| Formula | Space group | System | Method | Remark | Result | experiment |
|---|---|---|---|---|---|---|
| Hf | Fm-3m | - | LDA+SOC | - | density of states within about 0.2 eV of the Fermi energy 1.517 states/eV per atom; average Fermi velocity 4.607 10⁵ m/s | - |
| rhombohedral TaMoSi2 | R-3m, No. 166 | - | r2SCAN | - | density of states within about 0.2 eV of the Fermi energy 0.816 states/eV per atom; average Fermi velocity 3.982 10⁵ m/s | - |
| trigonal Bi2Mg2Ca | P-3m1, No. 164 | +3% uniaxial strain along [0001], other dimensions held | r2SCAN | - | orientationally averaged effective hole mass (harmonic average) 0.156 m0; E(ε) − E(0) 5.446 meV per atom; uniaxial stress σ (positive in tension) 1.934 GPa | unstrained Bi2Mg2Ca (P-3m1): hole mass 0.46 m_e (single crystal, density-of-states mass from room-temperature Seebeck and Hall data) |
| trigonal SiSn | P3m1, No. 156 | +1% biaxial strain in the (11-20) plane | MACE-MPA-0 (machine-learned potential) | - | cell volume per atom 27.6 Å³ per atom | - |
| monoclinic Pb6SSe2Te3 | C2/m, No. 12 | +3.6% biaxial strain in the (001) plane | PBEsol | - | a 7.917 Å; b-axis length 13.71 Å; c-axis lattice parameter 7.396 Å; crystallographic density Dx 8.041 g/cm³; average nearest-neighbour interatomic distance 3.088 Å; minimum distance from Se to its nearest neighbors 3.093 Å | - |
| WO3 | Pm-3m | -0.5% uniaxial strain along [110] | PBE | without LO-TO splitting | highest optical phonon frequency at Γ 576 1/cm | - |
| monoclinic ZnMgO2 | Pm, No. 6 | - | rigid-ion Morse (force field) | - | cell volume per atom 11.8 Å³ per atom | - |
| cubic RuPbO3 | Pm-3m, No. 221 | - | PBE | - | crystallographic density Dx 9.316 g/cm³; average nearest-neighbour interatomic distance 2.160 Å; a 3.990 Å; average Pb-site bond length (12 nearest neighbors) 2.821 Å | - |
| InGaSb2 | P3m1 | - | PET-OMAD-S (machine-learned potential) | - | enthalpy of formation -0.08 eV atom⁻¹ | - |
| Ga2AlNAs2 | Imm2 | - | MACE-MPA-0 (machine-learned potential) | - | bulk modulus B0 76 GPa | - |
| monoclinic NiPt2CoSi4 | Pm, No. 6 | +2% uniaxial strain along [001], other dimensions held | PBEsol | - | average nearest-neighbour interatomic distance 2.320 Å; minimum distance from Pt to its nearest neighbors 2.373 Å; distance from platinum to the furthest atom in its first coordination sphere 2.855 Å | - |
| 2H-SnS2 | P-3m1, No. 164 | - | LDA | - | cell volume per atom 21.7 Å³ per atom | - |